DFT results

Crystal, Space group, System, Functional, Result, lab value
Na3MnO4, Pmn21, -, a test of r2SCAN's magnetic order (no splitting calculated), mean altermagnetic splitting in HSE06 0.000 eV, -
wurtz-stannite Li2CdGeO4, -, -, r²SCAN, net magnetic moment 0.00 μB/atom, -
strontium nickel oxide (SrNiO2), Fd-3m, -, r2SCAN+U, formation energy -1.96 eV/atom, -
pyrite-type MgSe2, Pa-3, -, PBE, volume 23.1 Å³/atom, -
Fe2Co4AlAs, P4/mmm, transition: Curie, PBE linear response, Curie-Weiss temperature by linear response 1150 K; magnon bandwidth by linear response 755 meV; spin-wave stiffness by linear response 303 meV Å², -
magnesium iron oxide (MgFeO2), C2/m, -, r2SCAN+U, volume 9.8 Å³/atom, -
silver bismuth iodide (AgBiI4), Imma, -, r2SCAN+rVV10, density 6.00 g/cm³; energy above competing phases 18 meV/atom; cohesive energy 2.34 eV/atom, -
ordered Bi2Se1.5S1.5, P2_1/m, "gap: HSE06, wavelength: 589, thickness: 500", "r2SCAN+rVV10 with independent particles and HSE06's gap, at long wavelengths", long-wave refractive index by independent particles 3.68; long-wave birefringence by independent particles 0.358, -
Sc-Cu-Sn compound ScCuSn, F-43m, -, r²SCAN, volume 19.8 Å³/atom, -
barium manganese uranium oxide (Ba2MnUO6), Fm-3m, -, r2SCAN+U, net magnetic moment 0.50 μB/atom, -
TiMoCu, P4/nmm, -, r²SCAN, net magnetic moment 0.00 μB/atom, -
scandium indium oxide (ScInO3), R3c, -, r²SCAN, density 5.64 g/cm³; energy above competing phases 48 meV/atom; cohesive energy 5.80 eV/atom, -
CdInAlTe4, Pc, -, r²SCAN, volume 35.0 Å³/atom, -
VFeRuSi, F-43m, -, r2SCAN+rVV10, formation energy -0.47 eV/atom, -
ordered Hf0.5Zr0.5I3, Pmm2, -, r2SCAN+rVV10, volume 37.9 Å³/atom, -
potassium yttrium iron oxide (K2Y2FeO5), P1, transition: Néel, r2SCAN+U fit to orders, Curie-Weiss temperature by the fit to orders -280 K, -
NiFeO(AsO4), C2/c, -, HSE06, net magnetic moment 0.00 μB/atom, -
cesium potassium lanthanum phosphide (Cs2KLaP2), Ibam, -, r²SCAN, density 3.55 g/cm³; energy above competing phases 2 meV/atom; cohesive energy 2.98 eV/atom, -
copper hafnium telluride (Cu2HfTe3), C2/m, -, r²SCAN, formation energy -0.47 eV/atom, -
CdHfTeO6, P-31c, -, r2SCANh, formation energy -2.00 eV/atom, -
BaCdOS, P63mc, -, r²SCAN, calculated least direct gap 2.40 eV, -
LaPa2Zn9, R-3m, -, r²SCAN, density 9.09 g/cm³; energy above competing phases 34 meV/atom; cohesive energy 2.70 eV/atom; states at Fermi level 0.54 per eV per atom, -
cadmium molybdenum selenide (CdMo6Se8), R-3, -, r²SCAN, density 6.95 g/cm³; energy above competing phases 31 meV/atom; cohesive energy 4.26 eV/atom; states at Fermi level 0.65 per eV per atom, -
copper nickel oxide (CuNi4O5), I4/m, -, r²SCAN, density 6.90 g/cm³; energy above competing phases 47 meV/atom; cohesive energy 4.71 eV/atom, -
EuGa2O(BO3)2, C2, -, r²SCAN, density 4.15 g/cm³; energy above competing phases 58 meV/atom; cohesive energy 5.85 eV/atom; states at Fermi level 0.10 per eV per atom, -
cesium copper mercury oxide (Cs2CuHg2O4), P-1, -, r2SCAN+rVV10, formation energy -0.91 eV/atom, -
hollandite-type MnO2, -, -, r2SCAN+U, formation energy -1.83 eV/atom, "MnO2 (P42/mnm): formation enthalpy = -1.8 eV/atom (298 K, Kubaschewski thermochemical tables)"
CaF2, Fm-3m, -, r²SCAN, calculated band gap 8.03 eV, "band gap = 11.6 eV (band edge from absorption shoulder above the 11.2 eV exciton peak, VUV optical spectroscopy)"
Sc-Ti-In compound ScTiIn2, P4/mmm, -, r²SCAN, net magnetic moment 0.12 μB/atom, -
LiBaTeF, P4/nmm, -, HSE06, formation energy -2.50 eV/atom, -
Pb3FeO4(OH), P6_3, -, r2SCAN+U, volume 14.7 Å³/atom, -
lithium silicide (Li3Si), R-3m, -, PBE, density 1.40 g/cm³; energy above competing phases 62 meV/atom; cohesive energy 2.55 eV/atom; states at Fermi level 0.30 per eV per atom, -